Simulation summary

* hcp Co(10$\bar{1}$0) surface [P6$_3$/mmc], 10.8 Å slab: MEAM (force field) surface energy 2.12 J/m2; vs experimental value: Co (β (HCP), P63/mmc): mean surface energy 2.1 J/m²
* IrNiSi$_2$(1 1 0) surface [Pmm2], 4.5 Å slab: PBEsol mean distance to the nearest neighbour 2.330 Å, distance between the film's outermost nuclei 2.493 Å, shortest distance between two atoms 2.295 Å
* RuAl$_2$ [I4/mmm], silver substitutional on ruthenium, -0.5% biaxial strain in the (001) plane, 1/9 doping: SevenNet-l3i5 (machine-learned potential) substitution energy 2.21 eV
* FeB-type ZrSi: r2SCAN density of states within about 0.2 eV of the Fermi level 0.239 states/eV per atom
* Zr3WRu2Si3 [Amm2], (010) surface, 5.9 Å film: PET-MAD-S 1.6 (machine-learned potential) surface energy 2.57 J/m2
* 1T-HfSe2 [P-3m1], sheet, 1 layer: PBE+D3(BJ) energy of formation -1.23 eV/atom
* Li2FeTe2 [P-4m2], W substituting for Fe, 16.7% W: PBE (remark: not the ground state) density of states within about 0.4 eV of the Fermi level 0.546 states/eV per atom, spin polarisation near the Fermi level -93.38 %, net spin moment of the cell 16 μB, largest spin moment on one atom 3.079 μB
* NiAs-type CrSb(11$\bar{2}$0) surface [P6$_3$/mmc], 5.9 Å slab: PBEsol density of states within about 0.2 eV of the Fermi level 0.603 states/eV per atom, spin polarisation near the Fermi level 42.85 %, largest spin moment on one atom 3.266 μB
* fcc Ag: SCC-DFTB (tight binding) density of states within about 0.2 eV of the Fermi level 0.337 states/eV per atom, mean Fermi velocity 11.68 10⁵ m/s
* C15 ScIr$_2$, neutral iridium vacancy, in the iridium-rich limit, using a cell of 24 atoms: LAK (remark: doubtful: it includes the strain energy of another functional's geometry) defect formation energy 1.42 eV
* ZrSSe [P3m1], two-dimensional (2D) nanosheet, layer count 3: SCAN calculated band gap 0.78 eV; vs experimental value: bulk ZrSSe (alloy, P-3m1): band gap 1.32 eV (optical absorption)
* Si2N2O [Cmc21], (010) surface, 11.0 Å film: PBE (remark: doubtful: it includes the strain energy of another functional's geometry) surface energy 1.99 J/m2
* Fe2Pt3Ni3 [Pmm2], neutral Fe vacancy (site 1 of 2), 32-atom cell, from the pure elements: SevenNet-0 (machine-learned potential) defect formation energy 1.29 eV
* CsCl-type CsI: HSE06@PBE calculated band gap 4.58 eV; vs experimental value: band gap 6.2 eV
* TiZrPTe$_2$ [R3m]: PBE+D3(BJ) energy of formation -1.05 eV/atom
* Ga$_5$AlN$_6$(10$\bar{1}$0) surface [P31m], 9.6 Å slab: r2SCAN ionization energy 6.17 eV
* Hg$_2$ZnTe$_3$(0 1 0) surface [Imm2], 6.9 Å slab: HSE06 calculated smallest direct gap 1.710 eV
* Na$_2$Sn$_5$Bi [I4/mmm]: PBEsol density of states within about 0.4 eV of the Fermi level 0.427 states/eV per atom
* Ag$_2$CuAl$_2$(0 1 0) surface [Immm], 7.8 Å slab: PBEsol density of states within about 0.2 eV of the Fermi level 0.392 states/eV per atom
* TaNbCN [R3m], neutral C vacancy, 28-atom cell, from the pure elements: PBEsol defect formation energy 1.03 eV
* Ge$_7$C [P$\bar{4}$3m], neutral carbon vacancy, in the carbon-rich limit, using a cell of 32 atoms: RPBE (remark: doubtful: it includes the strain energy of another functional's geometry) defect formation energy -0.65 eV
* ordered Ga$_{0.5}$Al$_{0.5}$P [P3m1], neutral aluminum vacancy (site 1 of 3), vs. pure elements, 36 atoms/cell: PBE (remark: doubtful: it includes the strain energy of another functional's geometry) defect formation energy 4.66 eV
* CuAl$_2$S$_4$ [R3m]: LDA (remark: doubtful: it includes the strain energy of another functional's geometry) energy of formation -0.87 eV/atom
* FePt [R-3m], (11-20) surface, 9.4 Å film: PBEsol surface energy 2.32 J/m2